PBE predicts that BaTe2 [I4/mcm] (+2% biaxial strain in the (001) plane) (remark: without LO-TO splitting) has an ω_max(Γ) of 165 cm⁻¹.
RPBE gives Ca2 Cu1 Ni1 O6 [P4/mmm, no. 123] a magnetization M of 0.15 Bohr magnetons per atom.
GFN1-xTB (tight binding) gives ordered Si2.5Ge0.5N4 [Pm, no. 6] (-0.8% (100) biaxial strain) a harmonic mean of the directional hole effective masses of 1.827 m_0, an energy relative to the unstrained structure of 1.520 meV atom⁻¹ and a ⟨σ_∥⟩ (tension positive) of -2.668 GPa.
PBE predicts that N2 O3 Zr3 [Cmc2_1, no. 36] has a V/N of 14.4 Å³/atom.
LDA (VWN) predicts that CaZn2Ga2 [P4/nmm] has a density of states N(E) averaged over approximately E_F ± 0.2 eV of 0.328 states/eV per atom.
PBEsol predicts that Al1 In2 N6 Sc3 [C2/m, no. 12] (-2.4% (001) biaxial strain) has a d_max from N to its first coordination shell of 2.323 Å and a strain perpendicular to the (001) plane of 1.802 %.
PBE gives Hf2 La1 Na1 O6 [P4/mmm, no. 123] a lowest zone-center optical phonon frequency (negative if imaginary) of -76.21 cm⁻¹, an average high-frequency dielectric constant of 4.479, a mean long-wavelength refractive index of 2.116 and a n_e − n_o of -0.045.
PBEsol gives O6 Pb2 Ti1 Zr1 [Pmm2, no. 25] a V/N of 13.6 Å³/atom.
PBE predicts that Cd1 Mn3 Te4 [P-3m1, no. 164] (at p = 3 GPa) has a relative volume change of -5.451 %.
PBE gives Zr5CuPb3 [P63/mcm] (+1% biaxial strain in the (0001) plane) a strain perpendicular to the (0001) plane of -0.533 %.
mBJ predicts that normal spinel MgGa2O4 (-3% equibiaxial strain in (001), other strain components zero) (remark: doubtful) has a harmonic mean of the directional hole effective masses of 1.605 m_0.
PW91 gives Co2 In1 Ni1 [I4/mmm, no. 139] a density of states N(E) averaged over approximately E_F ± 0.2 eV of 1.276 states/eV per atom, a mean Fermi velocity ⟨v_F⟩ of 2.259 10⁵ m/s, a spin polarization near the Fermi level of -72.60 % and a maximum site-projected spin moment of 1.361 μB.
PBE gives ordered Mg0.5Zn0.5O [Cm, no. 8] (+2% [100] uniaxial strain) a cell parameter a of 12.11 Å, a b of 3.283 Å, a unit-cell parameter c of 7.700 Å, a crystal density of 4.090 g/cm^3, a ⟨d_NN⟩ of 1.994 Å and a shortest Zn–X distance (X in the first shell) of 1.997 Å.
r2SCAN predicts that an atomically thin sheet of S1 Se1 Ti1 has a ⟨d_NN⟩ of 2.459 Å, a distance between the outermost atomic planes of 3.101 Å, a cell parameter a of 3.487 Å, a b of 6.046 Å and a mean bond length between the Ti site and its 6 nearest neighbours of 2.490 Å.
PBE+U predicts that K6 Ni1 O14 V6 [R-3, no. 148] has a magnetization M of 0.44 Bohr magnetons per atom.
PBE gives rock-salt HoAs (remark: not the ground state) a density of states N(E) averaged over approximately E_F ± 0.2 eV of 8.487 states/eV per atom, a mean Fermi velocity ⟨v_F⟩ of 0.304 10⁵ m/s, a spin polarization near the Fermi level of -97.41 % and a maximum site-projected spin moment of 3.736 μB.
PBEsol predicts that Nb1 Si4 Ti3 [Pm, no. 6] has a density of states N(E) averaged over approximately E_F ± 0.2 eV of 0.484 states/eV per atom.
PBEsol gives O6 Pb2 Sn1 Ti1 [P4/mmm, no. 123] (remark: doubtful) a harmonic mean of the directional hole effective masses of 0.486 m_0.
optB88-vdW predicts that CoW2Ge3Si3 [I4mm] has a formation enthalpy of 0.06 eV per atom.
r2SCAN gives Ba2 Cl2 Cu3 O4 [I4/mmm, no. 139] ([001]–[100] shear strain: +1.5%) a density of states N(E) averaged over approximately E_F ± 0.4 eV of 0.295 states/eV per atom, an energy relative to the unstrained structure of 0.203 meV atom⁻¹ and a shear stress of 0.223 GPa.
PBEsol predicts that α-Ge3N4 (+1% (10-10) biaxial strain) has a unit-cell parameter c of 6.011 Å, a crystal density of 5.147 g/cm^3, a ⟨d_NN⟩ of 1.842 Å, a shortest N–X distance (X in the first shell) of 1.835 Å, a d_max from N to its first coordination shell of 1.862 Å and a strain perpendicular to the (10-10) plane of -0.747 %. As measured, unstrained Ge3N4 (α, P31c) has a = 8.196, c = 5.93 Å and a density of 5.25 g/cm³.
WC gives SbAl [I41/amd] a density of states N(E) averaged over approximately E_F ± 0.2 eV of 0.526 states/eV per atom and a mean Fermi velocity ⟨v_F⟩ of 10.30 10⁵ m/s.
WC gives ordered AuGa1.75Al0.25 [Amm2, no. 38] a density of states N(E) averaged over approximately E_F ± 0.4 eV of 0.287 states/eV per atom.
PBEsol predicts that tetragonal CuMnAs has a density of states N(E) averaged over approximately E_F ± 0.2 eV of 0.286 states/eV per atom and a maximum site-projected spin moment of 3.291 μB. In the lab, CuMnAs (tetragonal Cu2Sb type, P4/nmm) shows an ordered moment of 3.6 μB (film, for Mn, 300 K, neutron diffraction).
revPBE predicts that Pd2Ge [P63/mmc] (at 12 GPa) has a density of states N(E) averaged over approximately E_F ± 0.2 eV of 0.480 states/eV per atom.
LDA gives Cl1 I2 Rb1 Sr1 [P4/mmm, no. 123] (at p = 4 GPa) a calculated energy band gap of 3.39 eV.
PBE gives C1 Si3 [R3m, no. 160] (at p = 5 GPa) a density of states N(E) averaged over approximately E_F ± 0.2 eV of 0.226 states/eV per atom and a mean Fermi velocity ⟨v_F⟩ of 8.306 10⁵ m/s.
PBE+D3 predicts that CdCl2 [R-3m] (remark: doubtful) has a harmonic mean of the directional hole effective masses of 1.380 m_0.
LDA predicts that ordered In0.5Ga0.5Sb [P3m1, no. 156] (remark: without LO-TO splitting) has an ω_max(Γ) of 214 cm⁻¹.
PBE+D3(BJ) gives CuInAsCl [R3m] a crystal density of 6.023 g/cm^3, a ⟨d_NN⟩ of 2.605 Å, a cell parameter a of 3.277 Å, a unit-cell parameter c of 25.69 Å and a mean bond length between the In site and its 6 nearest neighbours of 2.714 Å.
SevenNet-l3i5 (machine-learned potential) predicts that ordered GaP0.25As0.75 [Cm, no. 8] has a V/N of 22.9 Å³/atom.
r2SCAN predicts that MgAuAl [F-43m] has a lowest zone-center optical phonon frequency (negative if imaginary) of 195.2 cm⁻¹.